SrYGa in P4/nmm
functional: r²SCAN
heat of formation: -0.45 eV/atom

titanium(IV) selenide in I4_1/amd
functional: HSE
calculated bandgap: 0.00 eV
experimental value: TiSe2 (1T, normal state (1x1x1), P-3m1): band gap 0.08 eV (300 K, ARPES)

Zr6PtAg in Pm-3
functional: DFT-LDA
average DOS within approximately ±0.2 eV of the Fermi level: 1.187 states/eV per atom

CaIn4Bi2 in C2/m
functional: HSE
average DOS within approximately ±0.4 eV of the Fermi level: 0.429 states/eV per atom

Ta3W5 in Cmmm
functional: SCAN+rVV10
average DOS within approximately ±0.2 eV of the Fermi level: 0.458 states/eV per atom

ordered Cs0.25Rb0.25Li0.5I in Imm2, -2% biaxial strain in the (100) plane
functional: HSE
calculated Eg (direct): 4.524 eV

Ti2CAs in R-3m
functional: SevenNet-0 (machine-learned potential)
remark: doubtful: it relaxed to a cell whose proportions differ from the given one's by over 8%
average volume per atom: 13.5 Å^3/atom

Zn6SSeTe4 in P3m1
functional: Stillinger-Weber (force field)
C44: 24.74 GPa
νH: 0.326
polycrystalline longitudinal sound velocity: 4.617 km/s
transverse sound velocity vt of the polycrystalline aggregate: 2.348 km/s
Debye characteristic temperature from elastic data: 264.5 K

Li3YSc2S3Te3 in P31m, -0.8% biaxial strain in the (10-10) plane
functional: GLLB-SC
calculated bandgap: 2.35 eV

NbPd2Al in P4/mmm, at 8 GPa
functional: HISS
lowest zone-center optical phonon frequency (negative if imaginary): 127.0 1/cm

Cd3BeS3Te in R3m
functional: GGA-PBEsol
remark: doubtful
total (electronic + ionic) dielectric constant: 10.5

CaCd2ZnSe4 in R3m
functional: DD-r²SCANH
calculated Eg (direct): 2.304 eV

Ca2AuBi in Fm-3m, -0.75% biaxial strain in the (001) plane
functional: PET-OMat-S (machine-learned potential)
average volume per atom: 27.5 Å^3/atom

ordered Ba1.5Sr0.5Pd2Ag in C2
functional: vdW-DF-cx
remark: doubtful: it includes the strain energy of another functional's geometry
alloy formation enthalpy from the Immm parent compounds Sr2Pd2Ag and Ba2Pd2Ag: 2.353 meV per atom

potassium metagallate in P6_3/mmc
functional: DFT-LDA
remark: without LO-TO splitting
top zone-centre optical mode: 598 1/cm

MgAu2SiSe4 in Pmn2_1
functional: PET-MAD-S 1.6 (machine-learned potential)
heat of formation: -0.51 eV/atom

ordered In0.75Ga0.25P in Amm2
functional: PET-MAD-S 1.6+D3(BJ) (machine-learned potential)
heat of formation: -0.38 eV/atom

CsRbGeCl4 in I4mm, +1% uniaxial strain along [110]
functional: HSE
average volume per atom: 33.8 Å^3/atom

TaHfV2N4 in Pmm2
functional: optPBE-vdW
average DOS within approximately ±0.2 eV of the Fermi level: 0.563 states/eV per atom

Al7P5Sb2 in R3m
functional: GGA-PBEsol
C44: 33.43 GPa
νH: 0.275
empirical-model Hv: 5.918 GPa
polycrystalline longitudinal sound velocity: 6.413 km/s
transverse sound velocity vt of the polycrystalline aggregate: 3.575 km/s
Debye characteristic temperature from elastic data: 418.4 K

Cd6S5Se in Pmm2
functional: Stillinger-Weber (force field)
remark: without LO-TO splitting
top zone-centre optical mode: 378 1/cm

ordered In0.5Al0.25Ga0.25Se in C2
functional: MACE-MPA-0 (machine-learned potential)
remark: without LO-TO splitting
top zone-centre optical mode: 341 1/cm

2H-WS2 in P63/mmc, -4.5% uniaxial strain along [1-100], other dimensions held
functional: r²SCAN+rVV10
strain energy: 32.71 meV per atom
uniaxial stress (tension positive): -13.33 GPa

CaPdF6 in Fm-3m
functional: r²SCAN
remark: doubtful
harmonic mean of the directional hole effective masses: 4.598 m0

HgZn2Te3 in P3m1
functional: GGA-PBEsol
Hill shear modulus: 19.51 GPa
polycrystalline Young's modulus (Hill): 51.38 GPa
C11: 75.61 GPa
C12: 32.76 GPa
C13: 29.66 GPa

Fe2Al3 in P-3m1, on the lattice of Fe2Ga3
functional: GGA-PBEsol
calculated bandgap: 0.00 eV

Ca2YAgSe4 in P2/m
functional: DFT-LDA
harmonic mean of the directional hole effective masses: 0.464 m0

LaOH in R-3m, on the lattice of AcOH
functional: GGA-PBEsol
lowest zone-center optical phonon frequency (negative if imaginary): 88.22 1/cm
mean high-frequency relative permittivity: 4.639
zero-frequency electronic refractive index (directional average): 2.154
optical birefringence (extraordinary minus ordinary): -0.001

Re3Ga in Fm-3m
functional: r²SCAN-L
average volume per atom: 14.7 Å^3/atom

VMoN in P4/nmm
functional: MS-B86bl
heat of formation: -0.58 eV/atom

WOF3 in Cmcm
functional: r²SCAN+rVV10
remark: without LO-TO splitting
top zone-centre optical mode: 871 1/cm

ordered Ga0.25Al0.75As0.75Sb0.25 in P3m1
functional: r²SCAN
CBM effective mass: 0.12 m0